Measurements on La2O3 (P-3m1) find a band gap of 6.0 eV (approximate). Within hybrid DFT (HSE06), tetragonal La2O3 (P4_2/mcm) is found to have a theoretical band gap E_g of 2.55 eV.
orthorhombic Sc2Co3Ir3B4 (Cmmm) was studied in HSE03, where its theoretical band gap E_g equals 0.00 eV.
MgPd5Se (P4/mmm) was studied in M06-SX, where its theoretical band gap E_g equals 0.00 eV.
Within optPBE-vdW, Cd2SnS2Se (P3m1) is found to have a theoretical band gap E_g of 0.00 eV.
hexagonal BaPtO3 (P6_3mc) was studied in evGW0@r²SCAN, where its theoretical band gap E_g equals 4.25 eV.
monoclinic ordered Cd0.5Zn0.5Sn0.5Ge0.5O2 (Pm) was studied in hybrid DFT (HSE06), where its theoretical band gap E_g equals 1.68 eV.
As measured, Sr2GeSe4 (Ama2) has a band gap of 2.0 eV (optical). monoclinic Sr2GeSe4 (P2_1/m) was studied in r²SCANh, where its theoretical band gap E_g equals 2.38 eV.
monoclinic K2HfBr6 (C2/m) (lattice fixed to that of Tl2HfBr6) was studied in DD-RSH-CAM+SOC, where its theoretical band gap E_g equals 5.90 eV.
tetragonal BaCuZnGa2 (I-4m2) (lattice fixed to that of BaAuZnGa2) was studied in rMS-RPBEl, where its theoretical band gap E_g equals 0.00 eV.
Within hybrid DFT (HSE06), trigonal Ga3AlN3P (P3m1) is found to have a theoretical band gap E_g of 0.00 eV.
Within r²SCAN+D3(BJ)-ATM, triclinic MgSb4O8 (P-1) (lattice fixed to that of MgBi4O8) is found to have a theoretical band gap E_g of 1.74 eV.
Within hybrid DFT (HSE06), monoclinic Hf2ZrN (C2) is found to have a theoretical band gap E_g of 0.00 eV.
triclinic AlSeCl7 (P1) (under 4 GPa pressure) was studied in mBJ, where its theoretical band gap E_g equals 3.53 eV.
When GaAl2N3 (alloy, P63mc) is measured, the band gap is 4.87 eV (film, optical transmittance and reflectance). GaAl2N3 (P-3m1) was studied in B1WC, where its theoretical band gap E_g equals 4.23 eV.
rhombohedral SrAgCu2 (R-3m) was studied in mBEEF, where its theoretical band gap E_g equals 0.00 eV.
trigonal ordered AlAs0.5Sb0.5 (P3m1) ((0001)-plane biaxial strain: -0.5%) was studied in r²SCAN+rVV10, where its theoretical band gap E_g equals 0.78 eV.
rhombohedral Sr2AuP (R3m) was studied in rSCAN, where its theoretical band gap E_g equals 0.57 eV.
Within HSEsol+SOC, hexagonal Ta2Sn (P6_3/mmc) is found to have a theoretical band gap E_g of 0.00 eV.
Within GW (G₀W₀@r²SCAN), tetragonal SrMg2Bi2 (I4/mmm) ((001)-plane biaxial strain: -2%) is found to have a theoretical band gap E_g of 0.68 eV.
triclinic ordered InAl0.5Ga0.5Se3 (P1) was studied in hybrid DFT (HSE06), where its theoretical band gap E_g equals 1.95 eV.
Within hybrid DFT (HSE06), trigonal TaWMo2N4 (P-3m1) (under 12 GPa pressure) is found to have a theoretical band gap E_g of 0.00 eV.
Within TPSSh, cubic SiC2N4 (Pn-3m) is found to have a theoretical band gap E_g of 5.25 eV.
orthorhombic Cd2ZnSeTe2 (Cmc2_1) was studied in r²SCAN+D4, where its theoretical band gap E_g equals 1.28 eV.
hexagonal RbY2TlS4 (P-6m2) was studied in hybrid DFT (HSE06), where its theoretical band gap E_g equals 2.88 eV.